Calculated properties

Q: What does DFT-PBE give for YP (Fm-3m)?
A: The volume is 22.8 Å³ per atom.
Experiment gives YP (Fm-3m) a volume of 22.69 Å³/atom (diffraction).

Q: What does DFT (LDA) give for RuCo₄Ni₂ (Cm, no. 8) (biaxially strained by -1.6% in the (010) plane)?
A: The density of states within about 0.2 eV of the Fermi level is 1.424 states/eV per atom, the spin polarisation near the Fermi level is -19.17 % and the largest spin moment on one atom is 1.334 μB.

Task: estimate the DFT-r2SCAN result for Sr₂SnTiO₆ (Pmm2, no. 25).
Answer: formation energy -2.95 eV per atom

Q: What does DFT-r2SCAN give for Co3Cu3Cd2N2 (P-4m2)?
A: The density of states within about 0.2 eV of the Fermi level is 0.368 states/eV per atom, the spin polarisation near the Fermi level is -49.12 % and the largest spin moment on one atom is 1.219 μB.

Q: What does PBE+U give for Li₂FeCr₃O₈ (Cc, no. 9)?
A: The magnetic moment is 0.14 μB per atom.

Task: estimate the DFT-PBE result for ordered PtGe₀.₅Si₀.₅ (P2₁/m, no. 11) (biaxially strained by +0.5% in the (010) plane).
Answer: lattice constant a 5.762 Å, lattice constant b 3.655 Å, lattice constant c 6.164 Å, density 12.56 g/cm³, mean distance to the nearest neighbour 2.462 Å and shortest distance from Pt to its first shell of neighbours 2.421 Å

Q: What does DFT-PBE give for ordered W₀.₅Mo₀.₅N (Pmm2, no. 25) (biaxially strained by +3% in the (001) plane)?
A: The theoretical band gap is 0.00 eV.

Q: What does DFT (LDA) give for FeSi (F-43m) (remark: doubtful)?
A: The energy relative to the P213 structure is 1377 meV/atom.